ZrGeSi2O8 (space group P2/m, #10), -2% biaxial strain parallel to (100) | GGA-PBE | volume per atom: 9.5 Å³/atom
SnSi3 (space group P3m1, #156), at a pressure of 2 GPa | r²SCAN | volume per atom: 23.0 Å³/atom
PtPd2NiSi4 (space group Pm, #6), -1.6% biaxial strain parallel to (001) | GGA-PBE | volume per atom: 14.2 Å³/atom
ZrTiMoSi6 (space group P2) | MACE-MPA-0 (machine-learned potential) | volume per atom: 14.7 Å³/atom
InGaSe2 (space group I222), +1% biaxial strain in the (001) plane | GGA-PBE | volume per atom: 27.1 Å³/atom
Cd5ZnO6 (space group P-6m2, #187) | GGA-PBE | volume per atom: 15.4 Å³/atom
CuMn4AlSe8 (space group F-43m, #216) | DFT-LDA | volume per atom: 19.7 Å³/atom
SnSrTa2O6 (space group P4/mmm, #123) | MACE-MPA-0 (machine-learned potential) | volume per atom: 13.4 Å³/atom
Hg2AsF (space group P-6m2), +0.75% biaxial strain in the (0001) plane | GGA-PBE | volume per atom: 24.9 Å³/atom
MoPdGe (space group P4/nmm, #129) | GGA-PBEsol | volume per atom: 15.6 Å³/atom
Sc2BiAlO6 (space group P-6m2, #187), at a pressure of 16 GPa | SevenNet-l3i5 (machine-learned potential) | volume per atom: 12.0 Å³/atom
Li5Cl4Br (space group Immm, #71), at a pressure of 2.5 GPa | PET-OMAD-S (machine-learned potential) | volume per atom: 15.9 Å³/atom
LiHgH2 (space group P4/mmm, #123), at a pressure of 10 GPa | GGA-PBEsol | volume per atom: 10.0 Å³/atom
In3Ag5O4 (space group C2/m), at 5 GPa | GGA-PBE | volume per atom: 16.6 Å³/atom
W2MoO9 (space group Cmmm, #65) | PET-MAD-S 1.6 (machine-learned potential) | volume per atom: 14.9 Å³/atom
AlB4N5 (space group R3m, #160) | PET-MAD-S 1.6 (machine-learned potential) | volume per atom: 6.8 Å³/atom
Sc3In2N5 (space group I4/mmm, #139), +2.25% [001] uniaxial strain | SevenNet-0 (machine-learned potential) | volume per atom: 12.2 Å³/atom
beta-trigermanium tetranitride, -2% [0001] uniaxial strain | PET-MAD-S 1.6 (machine-learned potential) | volume per atom: 12.2 Å³/atom
CrNbO4 (space group I-4m2), -0.5% biaxial strain in the (110) plane | r²SCAN | volume per atom: 11.9 Å³/atom
PbCaSn2O6 (space group P4/mmm) | SevenNet-l3i5 (machine-learned potential) | volume per atom: 13.7 Å³/atom
FeNiO2 (space group C2/m, #12) | SevenNet-l3i5 (machine-learned potential) (remark: doubtful: it relaxed to a cell whose proportions differ from the given one's by over 8%) | volume per atom: 10.2 Å³/atom
tungsten mononitride (WN) (space group P63mc, #186), P63mc starting geometry | GGA-PBEsol | volume per atom: 10.0 Å³/atom [observed: WN (P-6m2): volume = 10.23 Å³/atom (diffraction)]
Na3HF2 (space group C2/m, #12), +1.6% [100] uniaxial strain | PET-OMAD-S (machine-learned potential) | volume per atom: 13.0 Å³/atom
W2CoAl5 (space group P4/mmm, #123) | GGA-PBEsol | volume per atom: 14.3 Å³/atom